Simulation summary

- NiMnCoFe (Pmmm, orthorhombic), on the lattice of FeCoPdNi: PBE net magnetic moment μ 1.67 μ_B/atom [experiment: unstrained NiMnCoFe (fcc, Fm-3m): saturation moment per atom 0.19 μB (as-cast, not at 0 K)]
- rutile SnO2 (P42/mnm), +2% biaxial strain in the (001) plane: PBE softest optical mode frequency at q = 0 (negative if unstable) 123.5 cm⁻¹
- SnSiO4 (Cmmm), +1% biaxial strain in the (010) plane: HSE06 calculated band-gap energy 3.42 eV
- In7P2As5 (R3m, rhombohedral): r²SCAN ΔH_f -0.38 eV per atom
- Cd3Au2Ni3 (Pmmm, orthorhombic), +2.25% shear strain between [100] and [001]: PBE mean nearest-neighbour (NN) spacing 2.732 angstrom, shortest Ni–neighbor distance in the first coordination shell 2.693 angstrom, maximum distance from Ni to its first-shell neighbors 2.944 angstrom
- Cd2HgS3 (I-4m2): LDA volume per atom 24.1 A^3/atom
- WNbO5 (Amm2, orthorhombic): PBEsol ΔH_f -2.38 eV per atom
- Ga5AlN6 (Cm), +3% biaxial strain in the (100) plane: HSE06@PBE calculated band-gap energy 2.73 eV
- AlAg2Mg (Fm-3m, cubic), on the lattice of MgAg2Cd: PBEsol DOS near E_F (about ±0.2 eV) 0.237 states/eV per atom, average v_F 12.59 10⁵ m/s
- copper indium telluride (P3m1, trigonal): PET-OMAD-S (machine-learned potential) volume per atom 29.6 A^3/atom [experiment: CuInTe2 (I-42d): volume 29.33 Å³/atom (diffraction)]
- WKCsF6 (P4/nmm, tetragonal): LDA ΔH_f -2.74 eV per atom
- Ba2YGaTe5 (Cmc21), -3.6% uniaxial strain along [001]: LDA volume per atom 33.1 A^3/atom [experiment: unstrained Ba2YGaTe5 (Cmc21): volume 34.73 Å³/atom (153 K, diffraction)]
- NbWSi2 (Immm, orthorhombic), on the lattice of TiNbSi2: PBEsol DOS near E_F (about ±0.2 eV) 0.588 states/eV per atom, average v_F 6.803 10⁵ m/s, G_VRH 59.70 GPa, VRH-averaged elastic modulus E 162.9 GPa, ν_H 0.364, longitudinal wave velocity of the polycrystalline aggregate 5.479 km/s
- Ge2SbGaS5 (P3m1, trigonal): rev-vdW-DF2 (remark: doubtful: the gap is so narrow that the bands may be inverted) hole effective mass m_h* harmonically averaged over directions 0.689 m0
- rock-salt SiC (Fm-3m): PBE (remark: doubtful: it includes the strain energy of another functional's geometry) energy per atom referenced to the P3m1 structure 742.8 meV atom⁻¹
- MnZnS2 (R3m, rhombohedral): PBEsol (remark: not the ground state) net magnetic moment μ 1.25 μ_B/atom